Calculated properties

Task: estimate the r²SCAN+rVV10 result for AsRbSe2 (P-1).
Answer: formation energy -0.69 eV/atom

Q: What does r²SCAN+rVV10 give for BBa3I3N2 (P2_1/m)?
A: The formation energy is -1.67 eV/atom.

Task: estimate the DFT (r2SCAN) result for C3PbSc6Tl2Y3 (C2/m).
Answer: formation energy -0.71 eV/atom

Q: What does hybrid DFT (HSE06) give for CuScTe2 (Cc)?
A: The formation energy is -0.92 eV/atom.

Q: What does r²SCAN+rVV10 give for γ′-gallium(II) selenide (R-3m)?
A: The formation energy is -0.67 eV/atom.
In the lab, GaSe (phase not stated) shows a formation enthalpy of -38 kcal/mol (298 K).

Task: estimate the r²SCAN+rVV10 result for AgPRb2 (Cmcm).
Answer: formation energy -0.41 eV/atom

Task: estimate the DFT (r2SCAN) result for BaMg(CO3)2 (R-3).
Answer: formation energy -2.33 eV/atom
Experimentally, BaMg(CO3)2 (R-3c) has a formation enthalpy of -2351 kJ/mol (298.15 K, temperature dependence of the solubility product).

Task: estimate the vdW-DF3-opt2 result for BaCa5F6I6 (Pmm2).
Answer: formation energy -2.91 eV/atom